Simulation summary

| crystal | symmetry | system | experiment | functional | remark | result |
|---|---|---|---|---|---|---|
| MoVC | I-42d | - | - | HSE12s | - | DOS near E_F (about ±0.4 eV) 0.516 states/eV per atom |
| Ti2V2Mn | I4/mmm | - | - | BLYP | - | DOS near E_F (about ±0.4 eV) 1.353 states/eV per atom |
| Sn7Ge6Pb3 | Pm | - | - | optB88-vdW | - | DOS near E_F (about ±0.4 eV) 0.142 states/eV per atom |
| Fe2AlGaGe2 | P4mm | - | - | HISS | doubtful: the cells may be in different spin or electronic states, so their differences needn't come from the stated change | DOS near E_F (about ±0.4 eV) 0.232 states/eV per atom; highest phonon frequency at q = 0 for the cell used in the calculation 368.8 1/cm; mixing energy relative to FeAlGe and FeGaGe in the P4/nmm structure -7.150 meV/atom |
| MgAgZn4Al6 | C2/m | - | - | PBEsol | - | DOS near E_F (about ±0.4 eV) 0.320 states/eV per atom; polycrystalline shear modulus in the Voigt-Reuss-Hill approximation 18.83 GPa; Hill Young's modulus E_H 52.45 GPa; highest phonon frequency at q = 0 for the cell used in the calculation 343.3 1/cm; mixing energy relative to MgZn2Al3 and AgZn2Al3 in the Cmmm structure 0.471 meV/atom; Poisson's ratio (Voigt–Reuss–Hill average) 0.393 |
| Ti3Co2IrAl6 | Cmmm | - | - | HSE06 | - | DOS near E_F (about ±0.4 eV) 0.426 states/eV per atom; polycrystalline shear modulus in the Voigt-Reuss-Hill approximation 100.9 GPa; Hill Young's modulus E_H 248.3 GPa; highest phonon frequency at q = 0 for the cell used in the calculation 388.9 1/cm; mixing energy relative to TiCoAl2 and TiIrAl2 in the P4/mmm structure -2.890 meV/atom; Poisson's ratio (Voigt–Reuss–Hill average) 0.230 |
| Sc2PS | C2/m | - | - | AM05 | - | DOS near E_F (about ±0.4 eV) 0.386 states/eV per atom |
| Sc2MnFeAu8 | I4/mmm | - | - | r²SCAN | - | DOS near E_F (about ±0.4 eV) 0.396 states/eV per atom; spin polarization near the Fermi level -13.92 %; highest phonon frequency at q = 0 for the cell used in the calculation 249.1 1/cm; largest local spin magnetic moment μ_spin 4.347 Bohr magnetons; mixing energy relative to ScMnAu4 and ScFeAu4 in the P4/mmm structure -3.015 meV/atom |
| Bi2AsSe | C2/m | - | - | HSE12 | - | DOS near E_F (about ±0.4 eV) 0.390 states/eV per atom |
| CoNi2Cu3Zn3Al3 | Cmm2 | - | - | HSE06 | - | DOS near E_F (about ±0.4 eV) 0.325 states/eV per atom; mixing energy relative to NiCuZnAl and CoCuZnAl in the P4mm structure 57.85 meV/atom |
| Fe2AlSi | Fm-3m | - | - | TM | - | DOS near E_F (about ±0.4 eV) 0.821 states/eV per atom |
| Ti8Fe2ZnCd | I4/mmm | +0.75% uniaxial deformation along [001] | - | vdW-DF-cx | - | DOS near E_F (about ±0.4 eV) 0.835 states/eV per atom |
| Ca6MgCd3Al2 | I4mm | - | - | LAK | - | DOS near E_F (about ±0.4 eV) 0.540 states/eV per atom |
| Hf2Zr4TiVN4 | Imm2 | - | - | N12 | - | DOS near E_F (about ±0.4 eV) 0.516 states/eV per atom |
| fct iron platinum | - | - | ordered moment = 2.8 μB (for Fe, by neutron diffraction, on a bulk sample) | PBEsol+SOC | - | DOS near E_F (about ±0.4 eV) 0.809 states/eV per atom; largest local spin magnetic moment μ_spin 2.814 Bohr magnetons; largest orbital moment magnitude on any atom 0.063 Bohr magnetons |
| Pd2Ni4AgAuSn4 | Immm | - | - | PBEsol | - | DOS near E_F (about ±0.4 eV) 0.548 states/eV per atom; polycrystalline shear modulus in the Voigt-Reuss-Hill approximation 44.19 GPa; Hill Young's modulus E_H 118.9 GPa; highest phonon frequency at q = 0 for the cell used in the calculation 247.9 1/cm; mixing energy relative to PdNi2AgSn2 and PdNi2AuSn2 in the Cmmm structure -0.001 meV/atom; Poisson's ratio (Voigt–Reuss–Hill average) 0.345 |
| Pd6In3HfGa2 | Cmmm | - | - | r2SCAN+SOC | - | DOS near E_F (about ±0.4 eV) 0.316 states/eV per atom; mixing energy relative to Pd2InHf and Pd2InGa in the P4/mmm structure -21.43 meV/atom |
| CuAgGaBO4 | I-4 | - | - | PBEsol+D3(BJ) | - | DOS near E_F (about ±0.4 eV) 0.456 states/eV per atom |
| Ba2NiPt2 | P-3m1 | - | - | HSE06 | - | DOS near E_F (about ±0.4 eV) 0.600 states/eV per atom; polycrystalline shear modulus in the Voigt-Reuss-Hill approximation 12.57 GPa; Hill Young's modulus E_H 32.68 GPa; elastic stiffness coefficient c11 98.30 GPa; elastic stiffness coefficient c12 25.61 GPa; elastic stiffness coefficient c13 4.67 GPa |
| Ca4LaY3Zn4 | Cm | - | - | r2SCAN+SOC | - | DOS near E_F (about ±0.4 eV) 0.877 states/eV per atom; mixing energy relative to CaLaZn and CaYZn in the I4mm structure 8.568 meV/atom |
| InGa2N2As | Cm | - | - | HSE06 | - | DOS near E_F (about ±0.4 eV) 0.031 states/eV per atom; mixing energy relative to In3N2As and Ga3N2As in the Imm2 structure -0.395 meV/atom |
| Ni10SnGe | C2/m | - | - | r²SCAN | doubtful: the cells may be in different spin or electronic states, so their differences needn't come from the stated change | DOS near E_F (about ±0.4 eV) 0.897 states/eV per atom; mixing energy relative to Ni5Sn and Ni5Ge in the Cmmm structure 5.328 meV/atom |
| LaScS2 | P4/mmm | - | - | HSE06 | - | DOS near E_F (about ±0.4 eV) 0.506 states/eV per atom; highest phonon frequency at q = 0 for the cell used in the calculation 333.2 1/cm; mixing energy relative to ScS and LaS in the Fm-3m structure 186.3 meV/atom |
| KRb3In4Pb2Sn2 | I4mm | - | - | PBEsol | doubtful | DOS near E_F (about ±0.4 eV) 0.268 states/eV per atom |